DFT results

We ran r2SCAN on MgPuS2 (space group P-3m1, #164) and found that its mean Bader basin volume V_Bader of Mg is 5.8 Å³, its mean Bader basin volume V_Bader of Pu is 20.8 Å³ and its mean Bader basin volume V_Bader of S is 26.7 Å³.
We ran r²SCAN shifted to the HSE06 gap on InO(OH) (space group Pmn21, #31) and found that its refractive index n (λ → ∞) is 1.89, its optical dielectric constant is 3.56, its real part of the complex refractive index at 589 nm is 1.93, its optical anisotropy Δn in the long-wavelength limit is 0.011, its birefringence Δn at 589 nm is 0.012 and its constringence is 31.
We ran r²SCAN + spin-orbit coupling on CsK2MgBr5 (space group Immm, #71) and found that its valence-band spin splitting is 0.00 meV, its spin-splitting parameter α of the valence band is 0.00 eV Å, its spin splitting of the conduction band is 0.00 meV and its spin-splitting strength α in the conduction band is 0.00 eV Å.
We ran HSE06 on Y4AlSiO8N (space group P21/c, #14) and found that its computed min. direct gap is 5.40 eV and its computed fundamental gap including spin–orbit effects is 5.24 eV. In the lab, Y4AlSiO8N (P21/c) shows a band gap of 4.56 eV (powder, 295 K, diffuse reflectance).
When FrAu2As (space group Cmcm, #63) is calculated with r²SCAN+rVV10 shifted to the HSE06 gap, the refractive index n (λ → ∞) is 2.80, the optical dielectric constant is 7.86, the real part of the complex refractive index at 589 nm is 3.22, the optical anisotropy Δn in the long-wavelength limit is 0.765, the birefringence Δn at 589 nm is 1.301 and the direct absorption onset at α = 1 μm⁻¹ is 1.58 eV.
We ran r2SCAN on TiTa (space group P4/nmm, #129) and found that its nearest-neighbour Ta–Ta distance is 2.83 Å and its first-neighbor distance r(Ti–Ta) is 2.85 Å.
We ran r²SCAN+rVV10 on Ba5RhSb2 (space group Pbam, #55) and found that its total DOS at the Fermi energy calculated with SOC is 0.20 per eV per atom.
We ran r2SCAN on YFePdGe2 (space group I-4m2, #119) and found that its avg. Bader charge (Y) is 1.74 e, its avg. Bader charge (Fe) is 0.29 e, its avg. Bader charge (Pd) is -0.79 e and its avg. Bader charge (Ge) is -0.61 e.
We ran r²SCAN+rVV10 on C15H11ClN4 (space group P-1, #2) and found that its 3p orbital population per Cl atom (occupied states) is 5.0 and its DOS-weighted average of E − E_VBM over occupied Cl 3p states is -3.86 eV.
When Sc6CrSb2 (space group P-62m, #189) is calculated with r²SCAN + spin-orbit coupling, the spin magnetisation is 0.06 T.
We ran r2SCAN on Ba2Pd5As4 (space group Fmmm, #69) and found that its unscreened plasma energy of the conduction electrons is 3.20 eV, its lowest unscreened intraband plasma energy over electric-field directions is 3.10 eV, its lowest volume plasmon energy Ep is 11.23 eV, its localized surface plasmon resonance quality factor −ε1/ε2 at 633 nm is 0.01, its total solar absorptance of an opaque surface is 50 % and its luminous transmittance T_lum for a 10 nm thin film is 40 %.
When LaRhIrGa2 (space group I-4m2, #119) is calculated with r2SCAN, the La 5d partial density of states at the Fermi level per eV per La atom is 0.68, the La 4f partial density of states at the Fermi level per eV per La atom is 0.073, the Rh 4d partial density of states at the Fermi level per eV per Rh atom is 0.22, the Ir 5d partial density of states at the Fermi level per eV per Ir atom is 0.27, the Ga 4s partial density of states at the Fermi level per eV per Ga atom is 0.049 and the Ga 4p partial density of states at the Fermi level per eV per Ga atom is 0.31.
We ran r2SCAN on SrEuO(BO3) (space group Pnma, #62) and found that its valence band edge splitting ΔEv between spin channels is 0.92 eV and its E_CBM(opposite spin) − E_CBM is 3.27 eV.
We ran r²SCAN+rVV10 on RbAgThTe3 (space group Cmcm) and found that its me* is 0.93 m0.
We ran r2SCAN on LaCuO3 (space group Pbcm) and found that its r²SCAN energy gap without spin-orbit interaction is 1.20 eV.
When Ba2CoBr6 (space group P21/c, #14) is calculated with r²SCAN+U+rVV10, the Vzz(Ba) is 3.41 ×10²¹ V/m², the EFG asymmetry (Ba) is 0.86, the magnitude of the Ba quadrupole coupling constant is 19.5 MHz, the position of the highest-frequency peak in the barium NQR spectrum is 10.9 MHz, the Vzz(Co) is 8.07 ×10²¹ V/m² and the EFG asymmetry (Co) is 0.15.
When Li2(SH)(SeH) (space group Pmc21, #26) is calculated with r2SCAN, the me* is 0.47 m0.
When C2H6K3O8P (space group P-1, #2) is calculated with r²SCAN+rVV10 shifted to the HSE06 gap, the refractive index n (λ → ∞) is 1.52, the optical dielectric constant is 2.30, the real part of the complex refractive index at 589 nm is 1.53, the optical anisotropy Δn in the long-wavelength limit is 0.071, the birefringence Δn at 589 nm is 0.075 and the constringence is 74.
We ran r²SCAN+rVV10 on K3U2PuS6 (space group C2/m, #12) and found that its magnetic polarization J is 0.40 T and its Fermi-level spin polarization is 100 %.
When Ac2ZrP2N6 (space group R-3m, #166) is calculated with r²SCAN shifted to the HSE06 gap, the refractive index n (λ → ∞) is 2.51, the optical dielectric constant is 6.32, the real part of the complex refractive index at 589 nm is 2.63, the optical anisotropy Δn in the long-wavelength limit is 0.089, the birefringence Δn at 589 nm is 0.089 and the constringence is 18.
We ran r2SCAN on Ag5SnSe5 (space group C2/m, #12) and found that its EF-referenced center of mass of the occupied Se 4p partial DOS is -3.24 eV.
We ran r²SCAN+rVV10 on Ba2RhPdBi4 (space group Amm2, #38) and found that its Vzz(Rh) is -0.46 ×10²¹ V/m², its EFG asymmetry (Rh) is 0.91, its Vzz(Pd) is 1.53 ×10²¹ V/m², its EFG asymmetry (Pd) is 0.65, its magnitude of the Pd quadrupole coupling constant is 24.4 MHz and its position of the highest-frequency peak in the palladium NQR spectrum is 6.83 MHz.
When Sr2Cu15Ga2 (space group R-3m, #166) is calculated with r2SCAN, the Sr 4d partial density of states at the Fermi level per eV per Sr atom is 0.51, the Cu 3d partial density of states at the Fermi level per eV per Cu atom is 0.12, the Ga 4s partial density of states at the Fermi level per eV per Ga atom is 0.064 and the Ga 4p partial density of states at the Fermi level per eV per Ga atom is 0.77.
When KBiF6 (space group P42/mcm, #132) is calculated with r2SCAN, the first-neighbor distance r(Bi–F) is 2.00 Å and the first-neighbor distance r(K–F) is 2.59 Å.